Ni2AgCu5 (space group Pmm2) (-1% uniaxial strain along [100]) was studied in PET-OMat-S (machine-learned potential), where its volume equals 12.2 Å^3/atom.
tetragonal SnMg<sub>2</sub>SiN<sub>4</sub> (space group I-4) (-4.5% biaxial strain in the (001) plane) was studied in DFT-HSE06, where its theoretical direct band gap equals 3.827 eV.
Within DFT-HSE06, orthorhombic MoO<sub>3</sub> (space group Cmcm) (-2% uniaxial strain along [100]) is found to have a theoretical direct band gap of 1.978 eV. As measured, MoO3 (orthorhombic alpha-MoO3, Pnma) has a smallest direct gap of 3.2 eV (nanostructure, diffuse reflectance spectroscopy).
hexagonal SnFe<sub>3</sub>S<sub>2</sub> (space group P6<sub>3</sub>/mmc) was studied in rVV10+SOC, where its DOS within ~0.4 eV of E<sub>F</sub> equals 0.843 states/eV per atom, its largest local magnetic moment (spin contribution) equals 2.808 μB and its maximum absolute local orbital moment equals 0.067 μB.